1. CaZnOSe (Cmc21, orthorhombic): r2SCAN meta-GGA main component Vzz of the EFG tensor at Ca -3.83 ×10²¹ V/m², EFG asymmetry (Ca) 0.53, magnitude of CQ(Ca) 3.78 MHz, highest ν_NQR(Ca) 0.786 MHz, main component Vzz of the EFG tensor at Zn -6.80 ×10²¹ V/m², EFG asymmetry (Zn) 0.43
2. Na2Cu(C5O5)2·6H2O (P-1, triclinic): r2SCAN+rVV10 mean Bader charge on sodium atoms 0.90 e, mean Bader charge on copper atoms 1.28 e, mean Bader charge on hydrogen atoms 0.63 e, mean Bader charge on carbon atoms 0.90 e, mean Bader charge on oxygen atoms -1.23 e
3. C7H15F6N2O2P (P21, monoclinic): r2SCAN+rVV10 energy above the convex hull 186 meV/atom, atomization energy per atom 4.27 eV atom⁻¹, ρ 1.85 g/cm³
4. Er4Sb3 (I-43d, cubic): r2SCAN+rVV10 ΔEf -1.14 eV atom⁻¹
5. BaNi5InP2 (P4/mmm, tetragonal): r2SCAN meta-GGA electron occupation of the 5p subshell per barium atom 6.0, mean energy of the filled barium 5p states measured from the Fermi level -13.71 eV, electron occupation of the 3d subshell per nickel atom 8.9, mean energy of the filled nickel 3d states measured from the Fermi level -1.93 eV, electron occupation of the 5s subshell per indium atom 1.3, mean energy of the filled indium 5s states measured from the Fermi level -6.91 eV
6. KAgRe2O8 (C2/m, monoclinic): r2SCAN meta-GGA volume per atom 16.4 Å3/atom
7. ScIr2Al (P4/mmm): r2SCAN meta-GGA mean imaginary dielectric constant ε₂ due to interband transitions at wavelengths of 800 to 2500 nm 31
8. Mn3TeO8 (P1, triclinic): HSE06 hybrid DFT calculated lowest direct bandgap 2.27 eV, calculated SOC-corrected band gap 2.23 eV
9. CuNbO3 (C2/m): HSE06 hybrid DFT calculated lowest direct bandgap 2.25 eV, calculated SOC-corrected band gap 2.20 eV; vs observed: smallest direct gap = 2.09 eV (powder, diffuse reflectance), band gap = 2.0 eV
10. ScCo2Ga3 (Cmcm, orthorhombic): r2SCAN meta-GGA electron occupation of the 3d subshell per scandium atom 1.8, mean energy of the filled scandium 3d states measured from the Fermi level -2.00 eV, electron occupation of the 3d subshell per cobalt atom 8.0, mean energy of the filled cobalt 3d states measured from the Fermi level -1.82 eV, electron occupation of the 4s subshell per gallium atom 1.1, mean energy of the filled gallium 4s states measured from the Fermi level -6.97 eV
11. C6H7Br4NTi (P21/c, monoclinic): r2SCAN+rVV10 electron occupation of the 2p subshell per nitrogen atom 3.6, nitrogen 2p band centre (filled states only, valence band top at zero) -4.76 eV, electron occupation of the 1s subshell per hydrogen atom 0.7, hydrogen 1s band centre (filled states only, valence band top at zero) -5.06 eV, electron occupation of the 3d subshell per titanium atom 2.3, titanium 3d band centre (filled states only, valence band top at zero) -2.12 eV
12. Li3LaSm2Se6 (C2/m, monoclinic): r2SCAN shifted to the HSE06 gap long-wavelength limit of the optical refractive index n∞ 2.48, optical dielectric constant 6.14, real refractive index (589 nm) 2.67, long-wavelength birefringence 0.104, double refraction for 589 nm light 0.133, photon energy at which the direct absorption coefficient reaches 1 μm⁻¹ 3.20 eV
13. Zr5TiCo6 (C2/m, monoclinic): r2SCAN meta-GGA ΔEf -0.26 eV atom⁻¹
14. Ba8NiCu2 (C2/m, monoclinic): r2SCAN+rVV10 logarithmic volume derivative of the magnetic moment 0.14, B 10.2 GPa
15. Ba3Sn2Ge4 (C2/m, monoclinic): r2SCAN meta-GGA electron occupation of the 4s subshell per germanium atom 1.6, mean energy of the filled germanium 4s states measured from the Fermi level -8.58 eV, electron occupation of the 4p subshell per germanium atom 3.1, mean energy of the filled germanium 4p states measured from the Fermi level -2.91 eV
16. Ca6GaSi2 (Immm, orthorhombic): r2SCAN meta-GGA electron count per formula unit in the interstitial region 0.59